PBEsol run on CdMnSe2 [Cm], +0.8% biaxial strain in the (010) plane finished: a = 7.231 angstrom, unit-cell parameter b = 4.175 angstrom, unit cell dimension c = 6.896 angstrom, mass density = 5.190 g cm⁻³, ⟨d_NN⟩ = 2.526 angstrom, minimum first-shell coordination distance d_min of Se = 2.494 angstrom
PBE run on TaNbVN3 [P-6], -4.5% biaxial strain in the (0001) plane finished: a = 4.902 angstrom, unit cell dimension c = 2.913 angstrom, mass density = 10.05 g cm⁻³, ⟨d_NN⟩ = 2.013 angstrom, minimum first-shell coordination distance d_min of V = 2.061 angstrom, distance from V to its farthest first-shell neighbor = 2.061 angstrom
PBE run on Cs2ClBr [C2/m] finished: a = 16.96 angstrom, unit-cell parameter b = 5.112 angstrom, unit cell dimension c = 8.871 angstrom, mass density = 3.343 g cm⁻³, ⟨d_NN⟩ = 3.586 angstrom, conventional unit cell angle β = 100.1 deg
PBE+D3(BJ) run on PbGeCS [P3m1], -0.5% biaxial strain in the (0001) plane finished: a = 3.379 angstrom, unit cell dimension c = 8.045 angstrom, mass density = 6.762 g cm⁻³, ⟨d_NN⟩ = 2.291 angstrom, minimum first-shell coordination distance d_min of Pb = 2.640 angstrom, distance from Pb to its farthest first-shell neighbor = 2.640 angstrom
PBEsol run on GeBi2Te4, freestanding sheet finished: a = 4.255 angstrom, ⟨d_NN⟩ = 2.996 angstrom, vertical distance between the top and bottom atoms = 11.11 angstrom, minimum first-shell coordination distance d_min of Bi = 3.023 angstrom, distance from Bi to its farthest first-shell neighbor = 3.220 angstrom
PBE+U run on monoclinic Cr3NiP4O16 [Pm] finished: a = 4.789 angstrom, unit-cell parameter b = 5.753 angstrom, unit cell dimension c = 9.883 angstrom, conventional unit cell angle β = 90.30 deg
PBE run on monoclinic ordered Ge0.75Si0.25O2 [C2], (010) plane strained biaxially by +1.6% finished: a = 7.320 angstrom, unit-cell parameter b = 7.141 angstrom, unit cell dimension c = 7.318 angstrom, mass density = 3.247 g cm⁻³, ⟨d_NN⟩ = 1.709 angstrom, minimum first-shell coordination distance d_min of Si = 1.635 angstrom
PBE+D3(BJ) run on monoclinic As2Se3 [C2/m], (100) plane strained biaxially by -2% finished: a = 13.41 angstrom, unit-cell parameter b = 3.673 angstrom, unit cell dimension c = 9.095 angstrom, mass density = 5.757 g cm⁻³, ⟨d_NN⟩ = 2.530 angstrom, minimum first-shell coordination distance d_min of Se = 2.462 angstrom; vs measured: As2Se3 (C2/m): a = 13.37, b = 3.73, c = 9.31 Å (powder, diffraction, on the paper's own axes); unstrained As2Se3 (amorphous): density 4.6 g/cm³
r²SCAN run on HfZrTi2Si4 [Pmm2] finished: a = 3.667 angstrom, unit-cell parameter b = 7.514 angstrom, unit cell dimension c = 4.771 angstrom, mass density = 6.035 g cm⁻³, ⟨d_NN⟩ = 2.611 angstrom
PBE run on tetragonal ordered In0.75Ga0.25S [I422], under 0.5 GPa pressure finished: a = 7.711 angstrom, unit cell dimension c = 6.597 angstrom, mass density = 4.592 g cm⁻³, ⟨d_NN⟩ = 2.704 angstrom, avg. NN distance at the S site (2 neighbors) = 2.507 angstrom
PBEsol run on HfO2 [Pca21] finished: a = 5.231 angstrom, unit-cell parameter b = 5.026 angstrom, unit cell dimension c = 5.046 angstrom, mass density = 10.54 g cm⁻³, ⟨d_NN⟩ = 2.068 angstrom; vs measured: HfO2 (phase not stated): density 10.2 g/cm³
PBE run on Ge4Te3S, sheet finished: a = 8.342 angstrom, unit-cell parameter b = 8.700 angstrom, ⟨d_NN⟩ = 2.584 angstrom, vertical distance between the top and bottom atoms = 3.083 angstrom, minimum first-shell coordination distance d_min of Ge = 2.405 angstrom, distance from Ge to its farthest first-shell neighbor = 3.173 angstrom